DFT results

Heusler Ni$_2$TiGa / r2SCAN (remark: metallic, and in good metals electrons carry most of the heat) / electronic contribution to the thermal conductivity at 300 K (Wiedemann–Franz law): 11 W/m-K / B/G ratio: 3.30 / speed of sound (longitudinal): 5.75 km/s / transverse wave speed c$_T$: 2.67 km/s / average sound speed v$_{avg}$: 3.01 km/s / Debye temp.: 387 K / minimum lattice thermal conductivity: 1.2 W/m-K
cubic LiCo$_2$Ge (No. 225) / r2SCAN (remark: metallic, and in good metals electrons carry most of the heat) / electronic contribution to the thermal conductivity at 300 K (Wiedemann–Franz law): 170 W/m-K / B/G ratio: 1.24 / speed of sound (longitudinal): 5.96 km/s / transverse wave speed c$_T$: 3.72 km/s / average sound speed v$_{avg}$: 4.09 km/s / Debye temp.: 552 K / minimum lattice thermal conductivity: 1.5 W/m-K
cubic Y$_3$InN (No. 221) / r2SCAN (remark: metallic, and in good metals electrons carry most of the heat) / electronic contribution to the thermal conductivity at 300 K (Wiedemann–Franz law): 29 W/m-K / B/G ratio: 1.32 / speed of sound (longitudinal): 5.60 km/s / transverse wave speed c$_T$: 3.44 km/s / average sound speed v$_{avg}$: 3.79 km/s / Debye temp.: 402 K / minimum lattice thermal conductivity: 0.88 W/m-K
full-Heusler Co$_2$MnGa / r2SCAN (remark: metallic, and in good metals electrons carry most of the heat) / electronic contribution to the thermal conductivity (WF law, PBEsol, 300 K): 26 W/m-K / B/G ratio: 1.90 / speed of sound (longitudinal): 6.12 km/s / transverse wave speed c$_T$: 3.41 km/s / average sound speed v$_{avg}$: 3.79 km/s / Debye temp.: 501 K / minimum lattice thermal conductivity: 1.4 W/m-K [experimental value: Debye temperature 360 K (L21 full Heusler, single crystal, calorimetric, specific heat)]